Simulation summary

wurtzite zinc oxide by r²SCAN -> volume 11.9 Å³ per atom; vs experiment: volume 11.90 Å³/atom (298 K, diffraction)
Al2SeS [P3m1], at 4.5 GPa by PBE+D3(BJ) -> volume 20.7 Å³ per atom
CsPbCl2I [No. 47] by GGA-PBE -> volume 42.6 Å³ per atom
fluorite-type lanthanum dihydride by PET-OMAD-S (machine-learned potential) -> volume 14.6 Å³ per atom; vs experiment: volume 15.17 Å³/atom (diffraction)
WSTe [No. 6], -1% biaxial strain in the (001) plane by rev-vdW-DF2 -> volume 21.6 Å³ per atom
AuAgZn6 [No. 166] by GGA-PBE -> volume 15.6 Å³ per atom
NbMo3 [No. 65], -2% uniaxial strain along [010] by optB88-vdW -> volume 16.2 Å³ per atom
TiSi2O6 [No. 21] by PET-OMAD-S (machine-learned potential) -> volume 15.7 Å³ per atom
MgLaYO4 [No. 107], at 6 GPa by GGA-PBEsol -> volume 12.1 Å³ per atom
BaAl2HfO6 [P4/mmm] by revTPSS -> volume 10.4 Å³ per atom
In4P3N [No. 215], +0.8% biaxial strain in the (001) plane by MACE-MPA-0 (machine-learned potential) -> volume 23.6 Å³ per atom
titanium dioxide(B), at 2 GPa by GFN1-xTB (tight binding) -> volume 10.4 Å³ per atom; vs experiment: TiO2 (P42/mnm) at ambient pressure: volume 10.41 Å³/atom (diffraction)
YSc2N3 [No. 63], -0.75% uniaxial strain along [010] by PET-OMat-S (machine-learned potential) -> volume 14.8 Å³ per atom
monoclinic hafnium oxide [No. 14] by SevenNet-l3i5 (machine-learned potential) -> volume 11.7 Å³ per atom; vs experiment: volume 11.53 Å³/atom (diffraction)
LiIrIn2 [No. 225] by GGA-PBEsol -> volume 16.7 Å³ per atom; vs experiment: volume 16.88 Å³/atom (diffraction)
lithium hexafluoroniobate [No. 148] by GGA-PBEsol -> volume 14.9 Å³ per atom